Calculated properties

compound, space group, experiment, theory, remark, result
half-Heusler TiPtGe, F-43m, -, "HSE06 with spin-orbit coupling where it matters, over all directions", -, effective mass of electrons 1.46 m0
Al1 Cu2 S3, Cc, -, r2SCAN+rVV10, -, calculated energy gap 0.00 eV
alpha-NiMoO4, C2/m, "highest zone-centre phonon 961.7 cm⁻¹ (single crystal, 295 K, Raman spectroscopy)", r2SCAN+U, without LO-TO splitting, highest-frequency Γ mode without LO–TO splitting 986 cm^-1
Bi1 P2 Se6 Tl1, P21/c, -, r2SCAN+rVV10, -, bulk modulus B 26 GPa